Co4P4Se3S (R3, No. 146) by GGA-PBEsol => hole mass (harmonic mean over directions) 0.424 m_e
AgLuSi (P-62m, No. 189), applied [1-100]–[11-20] shear of +1.12% by revTPSS => density of states within about 0.2 eV of the Fermi level 0.150 states/eV per atom
Al2SSe2 (Cc) by HSE06 hybrid DFT => shortest distance from Al to its first shell of neighbours 2.181 Å, longest distance from Al to its first shell of neighbours 2.438 Å
ScCl3, sheet by r²SCAN+rVV10 => electron affinity 4.18 eV
Co7Mo (P-6m2, No. 187) by PBEsol+SOC => magnetic moment 0.89 μB/atom
ordered Ga0.5Al0.5Se (P-6m2, No. 187) by rev-vdW-DF2 => onset of strong absorption (10 per μm) 2.631 eV, reflectance at 589 nm 28.67 %, refractive index at 589 nm 3.303, extinction coefficient at 589 nm 0.073, refractive index at 193 nm 2.020, extinction coefficient at 193 nm 2.367
Au2RbPSe4 (I222, No. 23), +2.25% isotropic strain within the (001) plane by GGA-PBEsol => electron effective mass 0.85 m_e
Fe4IrAl5 (P4/mmm), +1.6% biaxial strain in the (001) plane by GGA-PBEsol => computed band gap 0.00 eV
Rb2SeCl6 (Fm-3m, No. 225) by r2SCAN meta-GGA => volume 28.2 Å³/atom [experimental value: volume 27.59 Å³/atom (diffraction)]
RuNiSmGe2 (I-4m2, No. 119), at 3 GPa by MVS => magnetic moment 1.16 μB/atom
Cd4OS3 (Pmn21, No. 31), -1.5% strain applied along the [100] axis by HSE06 hybrid DFT => lattice constant a 7.941 Å, lattice constant b 7.030 Å, lattice constant c 6.553 Å, density 5.101 g/cm³, mean distance to the nearest neighbour 2.337 Å, shortest distance from O to its first shell of neighbours 2.216 Å
Fe2CuSi (Fm-3m, No. 225) by BEEF-vdW => volume 11.2 Å³/atom
Pd2Co3Ni2 (C2/m, No. 12) by MACE-MPA-0 (machine-learned potential) => shear modulus (Hill average) 90.35 GPa, Young's modulus (Hill average) 233.7 GPa, Poisson's ratio (Hill average) 0.293, longitudinal speed of sound in a polycrystal 5.638 km/s, transverse speed of sound in a polycrystal 3.050 km/s, elastic Debye temperature 438.0 K
TiNaSe2 (C2/c, No. 15) by PBEsol+SOC => magnetic moment 0.25 μB/atom
Zn4Hg3CdSe8 (P3m1, No. 156) by r2SCAN meta-GGA => lattice constant a 4.167 Å, lattice constant c 27.58 Å, density 6.436 g/cm³, mean distance to the nearest neighbour 2.524 Å, shortest distance from Hg to its first shell of neighbours 2.631 Å, longest distance from Hg to its first shell of neighbours 2.646 Å
C12H4F4Cl2O2 (P-1, No. 2) by rVV10 => bulk modulus 12 GPa
TiSSe, sheet, +4% uniaxial strain in its plane, at right angles to a shortest lattice vector, other dimensions held by GGA-PBEsol => uniaxial stress, positive in tension 2.795 N/m
PtZr2S3Se3 (R3), on the lattice of HfZr2S3Se3 by HSE06+D3(BJ) => computed band gap 1.67 eV
LiO2Cl (Cmcm, No. 63) by DD-RSH-CAM => computed band gap 6.95 eV
C32H16O6 (P21/c, No. 14), at 3 GPa by r²SCAN+D3(BJ) => volume 8.7 Å³/atom [experimental value: C32H16O6 (P21/c) at ambient pressure: volume 10.56 Å³/atom (diffraction)]
alpha-CF4 (C2/c), at 0.5 GPa by HSE06+BSE => binding energy of the lowest direct exciton 3.378 eV, energy of the lowest bright exciton 9.713 eV, refractive index at 589 nm with excitons 1.355
Hf2Mn3Fe (R-3m) by GGA-PBEsol => volume 13.5 Å³/atom
ordered In0.5Ga0.5S (P3m1, No. 156) by MACE-MPA-0+D3(BJ) (machine-learned potential) => lowest optical phonon at the zone centre (negative if imaginary) 22.99 cm⁻¹
BiSn4Au2Ni6Sb (P1, No. 1) by N12 (remark: doubtful: it includes the strain energy of another functional's geometry) => formation energy -0.25 eV/atom